Calculated properties

Ti3Te (space group Pm-3n), -1% uniaxial strain along [001] by hybrid DFT (HSE06) -> cell volume per atom 17.2 Å3/atom
tetragonal SnZr$_{3}$Sr$_{4}$O$_{12}$ (space group P4/mmm), at 2 GPa by mBJ -> direction-averaged hole mass m$_{h}$ (harmonic mean) 1.596 mₑ
tetragonal Y$_{2}$SeO$_{6}$ (space group I$\bar{4}$2m), -1% biaxial strain in the (110) plane by GLLB-SC -> electron band mass 0.89 mₑ
La4Ni8CuAgSb6 (space group I-42m) by DFT (PBEsol) -> ΔH$_{f}$ -0.66 eV atom⁻¹
orthorhombic Cr$_{3}$WNb$_{4}$N$_{4}$ (space group Amm2), +1% uniaxial strain along [100], other dimensions held by r²SCAN+rVV10 -> calculated E$_{g}$ 0.00 eV
orthorhombic Ti$_{2}$Hf$_{4}$SiGe$_{3}$ (space group Amm2), +2.4% uniaxial strain along [100] by hybrid DFT (HSE06) -> average DOS within approximately ±0.2 eV of the Fermi level 0.586 states/eV per atom, total energy per atom referenced to zero strain 6.010 meV/atom, axial stress under uniaxial loading (tensile positive) 4.348 GPa
cubic NbBaO$_{3}$, at 12 GPa by PET-MAD-S 1.6 (machine-learned potential) -> cell volume per atom 13.0 Å3/atom; vs measured: NbBaO3 (Pm-3m) at ambient pressure: volume 13.18 Å³/atom (diffraction)
In2Ga3AlAs6 (space group C222), +1.5% biaxial strain in the (001) plane by TM -> total energy per atom referenced to zero strain 3.146 meV/atom, average in-plane stress (tensile positive) 1.307 GPa
monoclinic Ag$_{3}$Au$_{8}$ (space group C2/m) by r²SCAN+SOC -> average DOS within approximately ±0.4 eV of the Fermi level 0.266 states/eV per atom
rhombohedral SrBaSbBr (space group R3m) by rev-vdW-DF2 -> cell volume per atom 40.1 Å3/atom
moissanite-6H (SiC) by DFT (LDA) (remark: doubtful: the result may have an error that comes from the set-up or the analysis) -> direction-averaged hole mass m$_{h}$ (harmonic mean) 0.646 mₑ; vs measured: hole mass 1 m_e (6H, single overall value)
rhombohedral Ir$_{3}$Ti$_{2}$Sc$_{2}$ (space group R$\bar{3}$m), +3% uniaxial strain along [1-100] by DFT (r2SCAN) -> cell volume per atom 17.7 Å3/atom
rhombohedral CS$_{14}$ (space group R$\bar{3}$m), at 1 GPa by r²SCANh -> calculated E$_{g}$ 3.33 eV
1T-HfS$_{2}$ (space group P$\bar{3}$m1), +1% uniaxial strain along [0001] by r²SCAN+D3(BJ) -> cell volume per atom 22.4 Å3/atom
monoclinic Sn$_{2}$Ir$_{2}$SeS (space group Pc), -1.2% biaxial strain in the (010) plane by DFT (r2SCAN) -> electron band mass 1.82 mₑ
orthorhombic Re$_{2}$U (space group Cmcm), +3% biaxial strain in the (001) plane, other dimensions held by TASK -> average DOS within approximately ±0.4 eV of the Fermi level 1.469 states/eV per atom
hexagonal PtPdGe (space group P6$_{3}$mc), -2.4% biaxial strain in the (0001) plane by TM -> calculated E$_{g}$ 0.00 eV
BeHg3SeTe3 (space group Amm2), at 2 GPa by DFT (r2SCAN) -> energy at which optical absorption first reaches 10 per micrometre 1.810 eV, reflectance at 589 nm 36.86 %, optical constant n at 589 nm 3.770, extinction coefficient k at 589 nm 1.064, optical constant n at 193 nm 1.875, extinction coefficient k at 193 nm 2.065
trigonal SnFe$_{2}$ (space group P$\bar{3}$m1) by PET-OMat-S (machine-learned potential) -> C$_{44}$ 37.31 GPa, ν (Hill average) 0.354, polycrystalline longitudinal elastic wave velocity v$_{l}$ 4.202 km/s, transverse sound velocity v$_{t}$ of the polycrystalline aggregate 1.998 km/s, Debye temperature from elastic wave velocities 271.2 K
hexagonal PbZr$_{2}$P (space group P6$_{3}$/mmc), -1.5% biaxial strain in the (10-10) plane by DFT (LDA) (remark: doubtful: the average over energy may be far from the value at the Fermi level itself, and can even change the other way) -> average DOS within approximately ±0.2 eV of the Fermi level 0.730 states/eV per atom
rhombohedral InScMgSiO$_{6}$ (space group R3), on the lattice of MgAlInSiO6 by vdW-DF-cx -> calculated smallest direct gap 3.913 eV
monoclinic AlAgMgSe$_{3}$ (space group Cm) by DFT (PBEsol) -> transverse sound velocity v$_{t}$ of the polycrystalline aggregate 1.861 km/s, Debye temperature from elastic wave velocities 214.2 K
orthorhombic Ti$_{2}$ZrBa$_{3}$O$_{9}$ (space group Amm2), +1% biaxial strain in the (001) plane by rigid-ion Morse (force field) -> total energy per atom referenced to zero strain 2.812 meV/atom, average in-plane stress (tensile positive) 3.308 GPa
cubic RhLiCs$_{2}$F$_{6}$ (space group Fm$\bar{3}$m) by AM05 (remark: doubtful: it includes the strain energy of another functional's geometry) -> ΔH$_{f}$ -2.54 eV atom⁻¹
Co3Pt4Cu5 (space group P3m1), on the lattice of Co3Ag4Cu5 by r²SCAN+rVV10 -> total magnetic moment per atom 0.51 Bohr magnetons per atom
NbPt3 (space group Pm-3m) by hybrid DFT (HSE06) -> lowest ω$_{opt}$(Γ) (< 0 if imaginary) 105.7 cm⁻¹
hexagonal AlYCO (space group P6$_{3}$mc) by hybrid DFT (HSE06) -> energy at which optical absorption first reaches 10 per micrometre 3.409 eV, reflectance at 589 nm 20.72 %, optical constant n at 589 nm 2.671, extinction coefficient k at 589 nm 0.000, optical constant n at 193 nm 2.397, extinction coefficient k at 193 nm 1.208
MoOF4 (space group C2/c) by rVV10 -> bulk modulus 15 GPa
tetragonal CuPb$_{2}$O$_{2}$ClBr (space group I4mm) by MACE-MPA-0 (machine-learned potential) -> cell volume per atom 21.1 Å3/atom
tetragonal ZnPd$_{2}$Ni$_{5}$ (space group I4/mmm) by MACE-MPA-0 (machine-learned potential) -> bulk modulus 174 GPa
CaHF (space group P4/nmm) by DFT (r2SCAN) -> lattice parameter a 3.850 Å, unit-cell edge length c 5.435 Å, volumetric mass density 2.477 g/cm³, nearest-neighbor distance averaged over all atoms 2.355 Å
antifluorite Mg$_{2}$C by PBEsol+D3(BJ) -> direction-averaged hole mass m$_{h}$ (harmonic mean) 0.678 mₑ